When BiSb₃Te₆ in Cm, No. 8 is calculated with PBE+D3, the V/N is 33.5 Å^3/atom.

We ran r2SCAN on K₂NaSb in P6₃mc, No. 186 and found that its V/N is 38.9 Å^3/atom.

We ran PBEsol on Al3In2As3Sb2 in Cm and found that its V/N is 27.3 Å^3/atom.

When ordered InAs₀.₇₅Sb₀.₂₅ in P4̄3m, No. 215 is calculated with r2SCAN, the V/N is 30.2 Å^3/atom.

When PtNiGeSi in P2₁/m, No. 11 is calculated with PBEsol, the V/N is 14.1 Å^3/atom.

We ran PBEsol on LaPtNiSi₂ in I4mm, No. 107 and found that its V/N is 17.0 Å^3/atom.

When In2AlPAs2 in Cm is calculated with r2SCAN, the V/N is 25.5 Å^3/atom.

When Sr₂RuNbO₆ in I4/m, No. 87 is calculated with MACE-MPA-0 (machine-learned potential), the V/N is 13.1 Å^3/atom.

When Li₃InCo₂O₆ in C2/m, No. 12 is calculated with PET-OMat-S (machine-learned potential), the V/N is 9.2 Å^3/atom.

We ran r2SCAN on In₃P₂Sb in I4̄m2, No. 119 and found that its V/N is 28.7 Å^3/atom.

When PbSb₂Te₄ in R3̄m, No. 166 is calculated with rev-vdW-DF2, the V/N is 33.2 Å^3/atom.

We ran PBEsol on RuPd₃ in Pm3̄m, No. 221 and found that its V/N is 14.3 Å^3/atom.

When ordered ZnSn₀.₅Si₀.₅O₃ in R3̄, No. 148 is calculated with MACE-MPA-0 (machine-learned potential), the V/N is 10.7 Å^3/atom.

When In in I4/mmm is calculated with PBEsol, the V/N is 25.3 Å^3/atom. In the lab, In (I4/mmm) shows a volume of 26.14 Å³/atom (diffraction).

When W₂Mo in Fmmm, No. 69 is calculated with PBEsol, the V/N is 15.6 Å^3/atom.

When orthorhombic NaTaO3 in Pnma is calculated with PBE, the V/N is 12.1 Å^3/atom. As measured, NaTaO3 (Pnma) has a volume of 11.74 Å³/atom (diffraction).

When ordered Sr₀.₂₅Ca₀.₇₅ in Pm3̄m, No. 221 is calculated with PBE, the V/N is 45.2 Å^3/atom.

When YIn3N4 in Pm-3m is calculated with r2SCAN+rVV10, the V/N is 13.2 Å^3/atom.

We ran PBE on FeB-type titanium monosilicide in Pnma, No. 62 and found that its V/N is 14.9 Å^3/atom.

When SnPbGe₂ in P3m1, No. 156 is calculated with PBE+D3, the V/N is 31.4 Å^3/atom.

When ordered Hf₀.₅Ti₀.₅WO₄ in P1, No. 1 is calculated with PBE, the V/N is 10.8 Å^3/atom.

We ran PET-OMAD-S (machine-learned potential) on beta-aluminum hydride and found that its V/N is 11.6 Å^3/atom. Experiment gives AlH3 (Pnnm) a volume of 9.52 Å³/atom (293 K, diffraction).

When ordered Si₀.₁₂₅Ge₀.₈₇₅ in P4̄3m, No. 215 is calculated with PBE, the V/N is 23.5 Å^3/atom.

We ran PBE on ScInAl2O6 in R3 and found that its V/N is 10.3 Å^3/atom.

We ran PBEsol on Li2CaSiO4 in I-42m and found that its V/N is 10.2 Å^3/atom. In experiments on it, the volume is 10.33 Å³/atom (diffraction).

When InGaS2 in P63mc is calculated with LDA, the V/N is 22.8 Å^3/atom.

We ran PBEsol on ordered Cd₀.₅Hg₀.₅S in R3m, No. 160 and found that its V/N is 25.2 Å^3/atom.

We ran PBEsol on ordered In₀.₆Al₀.₄N in Cm, No. 8 and found that its V/N is 13.3 Å^3/atom.

We ran PBEsol on CdIn₂Se₃S in P1, No. 1 and found that its V/N is 27.5 Å^3/atom.

When rock-salt scandium antimonide is calculated with PBE, the V/N is 25.5 Å^3/atom. When ScSb (Fm-3m) is measured, the volume is 24.87 Å³/atom (diffraction).

We ran PBEsol on Ag8SO3 in F-43m and found that its V/N is 19.2 Å^3/atom.

We ran PET-OMat-S (machine-learned potential) on Sn₃CGe₂ in P3m1, No. 156 and found that its V/N is 25.3 Å^3/atom.